{"compound": "LAO", "space_group": "No. 74", "expt.": "LaAlO3 (R-3c): band gap 5.6 eV (single crystal, optical measurement)", "method": "TM", "calculated direct band gap [eV]": 3.813}
{"compound": "GaPt2Fe", "space_group": "No. 139", "method": "optB88-vdW", "N(E) within ~0.2 eV of EF [states/eV per atom]": 0.728, "mean Fermi velocity ⟨vF⟩ [10⁵ m/s]": 3.240, "spin polarisation in the vicinity of the Fermi level [%]": -67.07, "maximum spin magnetic moment on a single atom [μB]": 2.944}
{"compound": "Co2WHf3Ge3", "space_group": "No. 38", "method": "HLE17", "N(E) within ~0.2 eV of EF [states/eV per atom]": 0.554}
{"compound": "Al2ZnTa", "space_group": "No. 123", "method": "vdW-DF3-opt2", "V/N [Å³/atom]": 15.3}